At the PET-MAD-S 1.6 (machine-learned potential) level, Sr$_3$Au$_2$Sn (P4/mmm, no. 123) shows a volume of 29 Å³/atom.
According to PBEsol, W$_2$Cr (Cmcm, no. 63) has a volume of 14 Å³/atom.
According to PBEsol, Hf$_3$Fe$_2$In (P4/mmm, no. 123) has a volume of 17 Å³/atom.
At the PET-OMAD-S (machine-learned potential) level, Ba$_2$HfSe$_4$ (I4/mmm, no. 139) shows a volume of 30 Å³/atom.
According to r2SCAN, V$_3$AsN (Cmcm, no. 63) has a volume of 12 Å³/atom.
At the PBEsol level, AuInSn$_2$ (R3m, no. 160) shows a volume of 26 Å³/atom.
According to PET-OMAD-S (machine-learned potential), VSb3Rh12 (Im-3m) has a volume of 14 Å³/atom.
According to r2SCAN, Y$_6$CuSe$_3$S$_2$ (C2/m, no. 12) has a volume of 23 Å³/atom.
According to r2SCAN, BaSr$_2$Ga$_2$Si$_2$ (Immm, no. 71) has a volume of 28 Å³/atom.
According to PBEsol, Cd$_2$Hg$_4$Zn$_6$Te$_5$Se$_7$ (C2, no. 5) has a volume of 28 Å³/atom.
At the vdW-DF level, KAgSe (P4/nmm, no. 129) shows a volume of 28 Å³/atom. Experimentally, KAgSe (P4/nmm) has a volume of 25.84 Å³/atom (diffraction).
At the PET-OMAD-S (machine-learned potential) level, AuSbTe (C2/c, no. 15) (remark: doubtful: it relaxed to a cell whose proportions differ from the given one's by over 8%) shows a volume of 26 Å³/atom.
At the EAM (force field) level, AuAg4Al (Cmmm) (remark: doubtful: it relaxed to a cell whose proportions differ from the given one's by over 8%) shows a volume of 17 Å³/atom.
At the SevenNet-0 (machine-learned potential) level, Fe3Al2 (Fdd2) shows a volume of 12 Å³/atom.
According to PET-MAD-S 1.6+D3(BJ) (machine-learned potential), Pd3V2S8 (P-3m1) (remark: doubtful: it relaxed to a cell whose proportions differ from the given one's by over 8%) has a volume of 22 Å³/atom.
At the PBEsol level, InBr$_2$ (Pnna, no. 52) shows a volume of 34 Å³/atom.
According to PET-OMAD-S (machine-learned potential), K2NbBr2I4 (C2/m) has a volume of 35 Å³/atom.
At the r2SCAN level, NaCl-type CeSb shows a volume of 34 Å³/atom.
According to r2SCAN, Mn$_2$ZrWO$_8$ (Cmmm, no. 65) (remark: not the ground state) has a volume of 11 Å³/atom.
At the MACE-MPA-0 (machine-learned potential) level, Pd5Zn (P4/mmm) shows a volume of 15 Å³/atom.
At the r2SCAN level, AlGa3Se3S2 (Cm) shows a volume of 21 Å³/atom.
At the r2SCAN level, BaHg$_2$ (Imma, no. 74) shows a volume of 31 Å³/atom.
According to r2SCAN+D3(BJ), PbMnBr$_4$ (P2/m, no. 10) has a volume of 31 Å³/atom.
According to OFR2, antifluorite Mg$_2$Ge has a volume of 21 Å³/atom.